Formula, Space group, System, expt., Functional, Remark, Result
wurtzite GaP, -, "As substituting for Ga, 1 in 24", "GaP (P63mc): band gap 2.19 eV (nanostructure, film, 10 K, photoluminescence excitation)", DFT (LDA), -, calculated widest band gap in the vicinity of the Fermi level 0.592 eV; calculated HOMO-LUMO gap 0.592 eV
Cl3 Cu1 Rb1, #15, -, -, DFT-PBEsol, -, calculated widest band gap in the vicinity of the Fermi level 3.190 eV
Cd1 Mg3 S2 Se2, #35, "neutral Se vacancy, 32-atom cell", -, DFT (LDA), -, calculated widest band gap in the vicinity of the Fermi level 1.835 eV; calculated HOMO-LUMO gap 1.835 eV
As4 Be1 Mg1 Si2, #82, "neutral Si vacancy (site 2 of 2), 64-atom cell", -, DFT-PBEsol, "doubtful: the moment doesn't fit the electron count, so bands are partly filled on this k-mesh", calculated widest band gap in the vicinity of the Fermi level 0.854 eV; calculated HOMO-LUMO gap 0.000 eV
Mg3 Mn1 O4, #65, "neutral Mg vacancy (site 2 of 2), 32-atom cell", -, DFT-PBEsol, doubtful, calculated widest band gap in the vicinity of the Fermi level 0.617 eV
CdHgS2, I-42d, "Zn substituting for Cd, 1 in 8", -, DFT-HSE06, -, calculated widest band gap in the vicinity of the Fermi level 1.286 eV; calculated HOMO-LUMO gap 1.286 eV
Pb7 S3 Se4, #12, -, -, DFT-HSE06, -, calculated widest band gap in the vicinity of the Fermi level 0.799 eV; calculated HOMO-LUMO gap 0.799 eV
F4 K1 Mn1, #14, -, -, DFT-PBEsol, -, calculated widest band gap in the vicinity of the Fermi level 1.219 eV; calculated HOMO-LUMO gap 1.219 eV